{"formula": "Sr2PbSnO6", "sg": "Fm-3m", "xc": "SevenNet-0 (machine-learned potential)", "softest optical mode frequency at q = 0 (negative if unstable) [cm-1]": -188.0}
{"formula": "GeCrTe₃", "case": "freestanding sheet, in-plane εxx = εyy = +3.6%", "xc": "DFT-HSE06", "remark": "doubtful: the step to a band edge, which was taken from another method's bands, may not hold here", "electron affinity χ [eV]": 4.44}
{"formula": "B₂PN", "case": "freestanding sheet, in-plane εxx = εyy = +3%", "xc": "WC", "energy difference ΔE with respect to the unstrained lattice [meV per atom]": 44.89, "average in-plane stress (tensile positive) [N/m]": 6.332}
{"formula": "CsCl-type RuSi", "xc": "RPBE", "cell volume per atom [Å³ per atom]": 12.9}
{"formula": "Sc3InGaN5", "sg": "Cm", "xc": "revPBE", "calculated Eg [eV]": 1.11}
{"formula": "hcp Pd", "sg": "P63/mmc", "xc": "DFT-r2SCAN", "cell volume per atom [Å³ per atom]": 15.1, "experimental value": "Pd (Fm-3m): volume = 14.75 Å³/atom (diffraction)"}
{"formula": "Bi₂HfSrSb₄", "sg": "P4/mmm", "xc": "revPBE", "calculated Eg [eV]": 0.00}
{"formula": "Sc₅GaN₆", "sg": "P6̄m2", "xc": "DFT-PBEsol", "electron band mass [m0]": 0.51}
{"formula": "TaMo₃S₆Se₂", "sg": "P3m1", "case": "(0001) biaxial strain, ε = -1.5%", "xc": "GFN1-xTB (tight binding)", "remark": "doubtful: it relaxed to a cell whose proportions differ from the given one's by over 8%", "N(E) within ~0.4 eV of EF [states/eV per atom]": 0.227, "energy difference ΔE with respect to the unstrained lattice [meV per atom]": 4.661, "average in-plane stress (tensile positive) [GPa]": -2.866}
{"formula": "BeY3PS4", "sg": "P-43m", "case": "-4.5% biaxial strain in the (001) plane, other dimensions held", "xc": "DFT-PBE", "energy difference ΔE with respect to the unstrained lattice [meV per atom]": 54.27, "average in-plane stress (tensile positive) [GPa]": -9.218}
{"formula": "Rh₃La₄", "sg": "I4̄3d", "case": "(110) biaxial strain, ε = +1%", "xc": "MACE-MPA-0 (machine-learned potential)", "energy difference ΔE with respect to the unstrained lattice [meV per atom]": 1.189, "average in-plane stress (tensile positive) [GPa]": 0.728}
{"formula": "Ta₂LiKO₆", "sg": "C2", "xc": "DFT-PBEsol", "remark": "without LO-TO splitting", "maximum zone-center phonon frequency (no LO-TO splitting) [cm-1]": 775}
{"formula": "SnSi₃", "sg": "P3m1", "xc": "DFT-PBEsol", "remark": "without LO-TO splitting", "maximum zone-center phonon frequency (no LO-TO splitting) [cm-1]": 457}
{"formula": "AlGa₇Sb₈", "sg": "P4̄m2", "xc": "rSCAN", "directionally averaged hole effective mass (harmonic mean) [m0]": 0.081}
{"formula": "anti-NiAs-type NbN", "case": "initial structure: NiAs type", "xc": "DFT (LDA)", "remark": "doubtful: it includes the strain energy of another functional's geometry", "energy difference ΔE with respect to the P63/mmc phase [meV per atom]": 138.7}
{"formula": "ZrRh", "sg": "Pm-3m", "xc": "DFT (LDA)", "remark": "doubtful: it includes the strain energy of another functional's geometry", "E_f [eV/atom]": -0.75}
{"formula": "AlSc₄N₅", "sg": "R3̄m", "case": "(0001) biaxial strain, ε = +2%", "xc": "MACE-MPA-0+D3(BJ) (machine-learned potential)", "energy difference ΔE with respect to the unstrained lattice [meV per atom]": 13.60, "average in-plane stress (tensile positive) [GPa]": 9.844}
{"formula": "CuTe₂Cl", "case": "freestanding sheet, in-plane εxx = εyy = +1.2%", "xc": "WC", "calculated lowest direct band-gap energy E_dir [eV]": 1.184}
{"formula": "MoTe₂", "sg": "Pa3̄", "xc": "DFT-PBE", "bulk elastic modulus [GPa]": 82, "experimental value": "MoTe2 (P63/mmc): bulk modulus = 39.4 GPa (by x-ray diffraction under pressure, on a powder)"}
{"formula": "Bi₂OsFeI₂", "sg": "P2/m", "case": "(100) biaxial strain, ε = +1.5%", "xc": "DFT-PBEsol", "a [Å]": 5.742, "lattice parameter b [Å]": 3.852, "unit-cell parameter c [Å]": 6.581, "ρ [g/cm^3]": 10.50, "average distance from each atom to its closest neighbor [Å]": 2.618, "min. Fe–1NN distance [Å]": 2.556}
{"formula": "Ti₂ZrBa₃O₉", "sg": "Pmm2", "case": "at 5 gigapascals", "xc": "SevenNet-l3i5 (machine-learned potential)", "cell volume per atom [Å³ per atom]": 13.7}
{"formula": "Zn₂HgCdS₄", "sg": "P3m1", "case": "(0001) biaxial strain, ε = +3%", "xc": "DFT-r2SCAN", "lattice strain perpendicular to the (0001) planes [%]": -2.107}
{"formula": "Zn₇MgO₈", "sg": "C2/m", "case": "(001) biaxial strain, ε = +0.5%", "xc": "DFT-PBEsol", "largest Mg–ligand distance in the first coordination shell [Å]": 2.119, "lattice strain perpendicular to the (001) planes [%]": -0.498}
{"formula": "GeGa4Te7", "sg": "P-3m1", "xc": "rev-vdW-DF2", "E_f [eV/atom]": -0.16}
{"formula": "Al₃NiAg", "sg": "P3m1", "xc": "SevenNet-0 (machine-learned potential)", "softest optical mode frequency at q = 0 (negative if unstable) [cm-1]": 104.6}
{"formula": "Zr₃C₂", "sg": "P6₃/mmc", "xc": "MACE-MPA-0 (machine-learned potential)", "remark": "doubtful: the cell is unstable against strain in DFT", "C11 [GPa]": 326.1, "C12 [GPa]": 89.90, "C13 [GPa]": 60.14, "C33 [GPa]": 248.7, "C44 [GPa]": -59.34}
{"formula": "VZrO₄", "sg": "P3̄m1", "xc": "DFT (LDA)", "remark": "doubtful: it includes the strain energy of another functional's geometry", "E_f [eV/atom]": -2.90}
{"formula": "NbTaLiKO₆", "sg": "R3", "xc": "DFT-PBEsol", "remark": "doubtful", "directionally averaged hole effective mass (harmonic mean) [m0]": 2.197}
{"formula": "SnNb₃Hf₃Sb", "sg": "R3", "xc": "DFT-PBEsol", "N(E) within ~0.2 eV of EF [states/eV per atom]": 1.254}
{"formula": "HgInNaGd", "sg": "P4/nmm", "xc": "DFT-PBE", "remark": "doubtful", "N(E) within ~0.2 eV of EF [states/eV per atom]": 0.817, "spin polarization near the Fermi level [%]": -37.21}
{"formula": "SnO₂", "sg": "Fd3̄m", "case": "at 1.5 gigapascals", "xc": "revPBE", "remark": "doubtful", "directionally averaged hole effective mass (harmonic mean) [m0]": 2.808}
{"formula": "SnSiO₄", "sg": "Pc", "xc": "DFT-PBEsol", "remark": "doubtful", "directionally averaged hole effective mass (harmonic mean) [m0]": 5.378}